In experiments on MgTe (F-43m), the band gap is 3.6 eV. HSE06@PBE gives MgTe in Fm-3m a calculated minimum direct band gap of 3.121 eV.
PBEsol+D3(BJ) gives InHF2 in P4/mmm (-2.4% biaxial (001) strain at constant perpendicular cell length) a hole effective mass (harmonic mean over directions) of 0.545 m0, an E_strain of 17.76 meV/atom and a mean in-plane normal stress in the tension-positive convention of -7.361 GPa.
DFT-PBE predicts that In2GaAlN4 in Cm (+2.25% uniaxial strain along [100], other dimensions held) has an avg. NN distance rNN of 2.004 angstrom, a shortest N–X distance (X in the first shell) of 1.943 angstrom and a longest N–neighbour distance in the first coordination sphere of 2.211 angstrom.
GFN1-xTB (tight binding) predicts that BiTe3 in R3m has an atomic volume of 27.8 A^3/atom.
DFT-PBEsol predicts that V4HfC3 in P6_3/mmc has an atomic volume of 10.9 A^3/atom.
DFT-PBEsol predicts that alpha-Ga2O3 in R-3c (+2.4% uniaxial strain along [11-20]) (remark: doubtful) has a hole effective mass (harmonic mean over directions) of 1.348 m0.
DFT (LDA) predicts that Sc2YN3 in C2/m (+1.5% [010] uniaxial strain) has a cell length a of 16.74 angstrom, a unit-cell edge length b of 3.281 angstrom, a unit-cell parameter c of 5.584 angstrom, a density of 5.072 g/cc, an avg. NN distance rNN of 2.251 angstrom and a shortest Sc–X distance (X in the first shell) of 2.223 angstrom.
When NiSi2 (Fm-3m) is measured, a = 5.395 Å (fluorite) and the density is 4.859 g/cm³ (C1, X-ray). DFT-PBE gives fluorite-type NiSi2 a cell length a of 5.451 angstrom, a density of 4.712 g/cc, an avg. NN distance rNN of 2.360 angstrom, a shortest Si–X distance (X in the first shell) of 2.360 angstrom and a longest Si–neighbour distance in the first coordination sphere of 2.360 angstrom.